ZrTe (space group P-6m2) / r2SCAN / highest mode slope: 2.8 cm-1/GPa / highest mode Gruneisen parameter: 1.34 / least Gruneisen parameter of modes from 50 cm-1: 1.34 / bulk modulus: 97 GPa
CaTi$_2$O$_5$ (space group Pbam) / r2SCAN / highest mode slope: 5.9 cm-1/GPa / highest mode Gruneisen parameter: 0.96 / least Gruneisen parameter of modes from 50 cm-1: -0.2 / bulk modulus: 137 GPa
Cu$_3$AsS$_4$ (space group P$\bar{4}$3m) / r2SCAN (remark: In frozen waves, with the same functional and other k-points, the mode nearest to the one at 270 cm⁻¹ lies at 257, so that frequency is doubtful) / highest mode slope: 6.0 cm-1/GPa / highest mode Gruneisen parameter: 1.52 / bulk modulus: 82 GPa
α-ZrSi (space group Pnma) / r2SCAN / highest mode slope: 5.1 cm-1/GPa / highest mode Gruneisen parameter: 1.91 / least Gruneisen parameter of modes from 50 cm-1: 1.0 / bulk modulus: 148 GPa
MoPt (space group Pmma) / r2SCAN / highest mode slope: 1.8 cm-1/GPa / highest mode Gruneisen parameter: 2.42 / least Gruneisen parameter of modes from 50 cm-1: 1.9 / bulk modulus: 295 GPa
LaAl$_4$ (space group I4/mmm) / r2SCAN / highest mode slope: 7.2 cm-1/GPa / highest mode Gruneisen parameter: 1.39 / least Gruneisen parameter of modes from 50 cm-1: 1.29 / bulk modulus: 72 GPa
Hf$_2$ZrN$_2$ (space group R$\bar{3}$m) / r2SCAN / highest mode slope: 4.2 cm-1/GPa / highest mode Gruneisen parameter: 1.83 / least Gruneisen parameter of modes from 50 cm-1: 1.36 / bulk modulus: 217 GPa
B$_2$CS (space group I$\bar{4}$2d) / r2SCAN / highest mode slope: 5.2 cm-1/GPa / highest mode Gruneisen parameter: 1.14 / least Gruneisen parameter of modes from 50 cm-1: 0.55 / bulk modulus: 220 GPa
LaAuGe (space group P6$_3$mc) / r2SCAN / highest mode slope: 3.2 cm-1/GPa / highest mode Gruneisen parameter: 1.44 / least Gruneisen parameter of modes from 50 cm-1: 1.44 / bulk modulus: 82 GPa
LuBiO2 (space group R-3m) / r2SCAN / highest mode slope: 6.1 cm-1/GPa / highest mode Gruneisen parameter: 1.31 / least Gruneisen parameter of modes from 50 cm-1: -1.2 / bulk modulus: 122 GPa
AgIn$_2$AsSe$_2$ (space group I$\bar{4}$m2) / r2SCAN+rVV10 / highest mode slope: 4.5 cm-1/GPa / highest mode Gruneisen parameter: 1.12 / least Gruneisen parameter of modes from 50 cm-1: 1.12 / bulk modulus: 56 GPa
LaPdGa$_6$ (space group P4/mmm) / r2SCAN / highest mode slope: 4.9 cm-1/GPa / highest mode Gruneisen parameter: 1.70 / least Gruneisen parameter of modes from 50 cm-1: 1.0 / bulk modulus: 87 GPa
tungstenite (tungsten(IV) sulfide) (space group P6$_3$/mmc) / r2SCAN+rVV10 / highest mode slope: 3.5 cm-1/GPa / highest mode Gruneisen parameter: 0.33 / least Gruneisen parameter of modes from 50 cm-1: 0.15 / bulk modulus: 41 GPa; vs measured: bulk modulus 61 GPa
HfIr$_3$ (space group Pm$\bar{3}$m) / r2SCAN / highest mode slope: 1.6 cm-1/GPa / highest mode Gruneisen parameter: 2.78 / least Gruneisen parameter of modes from 50 cm-1: 2.4 / bulk modulus: 300 GPa; vs measured: bulk modulus 297.9 GPa (sound velocity)
Sr-hardystonite (distrontium zinc disilicate) / r2SCAN / highest mode slope: 7.8 cm-1/GPa / highest mode Gruneisen parameter: 0.76 / least Gruneisen parameter of modes from 50 cm-1: 0.29 / bulk modulus: 98 GPa
Zr$_6$C$_3$N$_2$ (space group C2/m) / r2SCAN / highest mode slope: 2.4 cm-1/GPa / highest mode Gruneisen parameter: 0.76 / least Gruneisen parameter of modes from 50 cm-1: 0.76 / bulk modulus: 204 GPa
Ti$_2$NbC (space group C2/m) / r2SCAN / highest mode slope: 2.9 cm-1/GPa / highest mode Gruneisen parameter: 0.71 / least Gruneisen parameter of modes from 50 cm-1: 0.3 / bulk modulus: 157 GPa
NaDyS$_2$ (space group R$\bar{3}$m) / r2SCAN / highest mode slope: 4.8 cm-1/GPa / highest mode Gruneisen parameter: 0.84 / least Gruneisen parameter of modes from 50 cm-1: 0.66 / bulk modulus: 49 GPa
HfBe$_5$ (space group P6/mmm) / r2SCAN / highest mode slope: 7.3 cm-1/GPa / highest mode Gruneisen parameter: 1.34 / least Gruneisen parameter of modes from 50 cm-1: 1.04 / bulk modulus: 134 GPa
β-Mn2V2O7 (space group C2/m) / r2SCAN+U / highest mode slope: -1.9 cm-1/GPa / highest mode Gruneisen parameter: -0.20 / bulk modulus: 94 GPa
SrInAs (space group Pnma) / r2SCAN+rVV10 / highest mode slope: 7.9 cm-1/GPa / highest mode Gruneisen parameter: 1.63 / least Gruneisen parameter of modes from 50 cm-1: 0.3 / bulk modulus: 43 GPa
ZrSiS (space group P4/nmm) / r2SCAN / highest mode slope: 3.5 cm-1/GPa / highest mode Gruneisen parameter: 1.32 / least Gruneisen parameter of modes from 50 cm-1: 0.82 / bulk modulus: 131 GPa; vs measured: bulk modulus 141 GPa (tetragonal PbFCl-type, high-pressure synchrotron XRD)
La$_3$Ni$_4$Ge$_4$ (space group Immm) / r2SCAN / highest mode slope: 4.5 cm-1/GPa / highest mode Gruneisen parameter: 1.83 / least Gruneisen parameter of modes from 50 cm-1: 1.2 / bulk modulus: 103 GPa
Cu2ZnSnSe2S2 (space group Fmm2) / r2SCAN / highest mode slope: 6.7 cm-1/GPa / highest mode Gruneisen parameter: 1.49 / least Gruneisen parameter of modes from 50 cm-1: -1.4 / bulk modulus: 70 GPa
Eu$_4$As$_2$O (space group I4/mmm) / r2SCAN+rVV10 / highest mode slope: 12.7 cm-1/GPa / highest mode Gruneisen parameter: 2.04 / least Gruneisen parameter of modes from 50 cm-1: -0.3 / bulk modulus: 59 GPa
RhSbSe (space group P2$_1$3) / r2SCAN / highest mode slope: 3.3 cm-1/GPa / highest mode Gruneisen parameter: 1.65 / least Gruneisen parameter of modes from 50 cm-1: 0.7 / bulk modulus: 123 GPa
LiBaF3 (space group Pm-3m) / r2SCAN / highest mode slope: 9.1 cm-1/GPa / highest mode Gruneisen parameter: 1.93 / least Gruneisen parameter of modes from 50 cm-1: 1.21 / bulk modulus: 80 GPa; vs measured: bulk modulus 75.9 GPa (powder, equation of state from high-pressure diffraction)
kesterite copper zinc tin selenide (space group I$\bar{4}$) / r2SCAN / highest mode slope: 4.9 cm-1/GPa / highest mode Gruneisen parameter: 1.40 / least Gruneisen parameter of modes from 50 cm-1: -1.4 / bulk modulus: 64 GPa
Ca$_2$NiTeO$_6$ (space group P2$_1$/c) / r2SCAN+U / highest mode slope: 5.5 cm-1/GPa / highest mode Gruneisen parameter: 1.16 / least Gruneisen parameter of modes from 50 cm-1: 0.79 / bulk modulus: 151 GPa
ScHf$_6$N$_8$ (space group Fm$\bar{3}$m) / r2SCAN / highest mode slope: 3.8 cm-1/GPa / highest mode Gruneisen parameter: 1.54 / least Gruneisen parameter of modes from 50 cm-1: 0.55 / bulk modulus: 253 GPa
Mg$_2$MnCr$_3$S$_8$ (space group R$\bar{3}$m) / r2SCAN (remark: In frozen waves, with the same functional and other k-points, the mode nearest to the one at 107 cm⁻¹ lies at 118, so that frequency is doubtful) / highest mode slope: 8.1 cm-1/GPa / highest mode Gruneisen parameter: 1.81 / least Gruneisen parameter of modes from 50 cm-1: -0.5 / bulk modulus: 85 GPa
Ca2Ti7O16 (space group R-3) / r2SCAN / highest mode slope: 5.0 cm-1/GPa / highest mode Gruneisen parameter: 1.28 / least Gruneisen parameter of modes from 50 cm-1: 0.75 / bulk modulus: 209 GPa